Calculated properties

InGa3As2Sb2 (Pmm2); r²SCAN; calculated band gap E_g: 0.00 eV
CdThNAs (R-3m), +1.5% [11-20] uniaxial strain; r²SCAN; E_strained − E_unstrained: 1.792 meV per atom; uniaxial stress (+ tensile, − compressive): 1.821 GPa
Al7CuCa2 (P4mm); GGA-PBEsol; near-Fermi-level density of states (DOS, window half-width ≈ 0.2 eV): 0.258 states/eV per atom; shear modulus (VRH average): 44.55 GPa; VRH Young's modulus: 109.6 GPa; c11: 107.1 GPa; c12: 48.21 GPa; c13: 39.42 GPa
LiRbI2 (Immm); r²SCAN+D3(BJ)-ATM; direction-averaged optical dielectric constant: 2.908; directionally averaged long-wavelength refractive index: 1.705
GeBiTe2Se (C2); r²SCAN+D3(BJ); atomic volume: 32.3 Å³/atom
Ca2Ba2Sb2O (I4/mmm); r²SCAN (remark: without LO-TO splitting); maximum zone-center phonon frequency (no LO-TO splitting): 294 cm⁻¹
Ga2Pd2YLa (P-3m1); GGA-PBEsol; near-Fermi-level density of states (DOS, window half-width ≈ 0.2 eV): 0.719 states/eV per atom; shear modulus (VRH average): 22.16 GPa; VRH Young's modulus: 61.24 GPa; c11: 162.4 GPa; c12: 96.12 GPa; c13: 65.11 GPa
Mo3WN2 (Pmm2), -1% uniaxial strain along [001]; GGA-PBEsol (remark: without LO-TO splitting); maximum zone-center phonon frequency (no LO-TO splitting): 605 cm⁻¹
MnLaAs (P4/nmm); rVV10; magnetic moment: 0.36 μ_B/atom
In2Sc3YN6 (P2/m); GGA-PBEsol; calculated band gap E_g: 0.78 eV
In3Ru (P42/mnm), +1.2% isotropic strain within the (110) plane; PET-OMat-S (machine-learned potential); average κ_L at room temperature: 2.979 W/mK; lattice thermal conductivity perpendicular to the c axis at room temperature: 3.144 W/mK; κ_L,c(300 K): 2.650 W/mK; κ_l,avg (300 K, no isotope scattering): 2.989 W/mK; vs expt.: unstrained In3Ru (P42/mnm): thermal conductivity = 2 W/(m K) (polycrystal, 290 K, steady state)
Zn2SSe (I-42d), +1% isotropic strain within the (110) plane; GGA-PBEsol; E_strained − E_unstrained: 1.700 meV per atom; mean in-plane stress (negative in compression): 1.308 GPa
NaCl-type indium arsenide; r²SCAN+D3(BJ); atomic volume: 22.5 Å³/atom; vs expt.: InAs (F-43m): volume = 27.79 Å³/atom (diffraction)
ScLuLa6O2 (Fm-3m), +0.5% isotropic strain within the (001) plane; MACE-MPA-0 (machine-learned potential); atomic volume: 27.3 Å³/atom
SnPbK2Sb2 (P3m1), fixed K2PbSnAs2 cell; DFT-LDA; lowest zone-center optical phonon frequency (negative if imaginary): 41.26 cm⁻¹
Al4SiGe3O14 (R-3m); r²SCAN+D3(BJ); atomic volume: 8.9 Å³/atom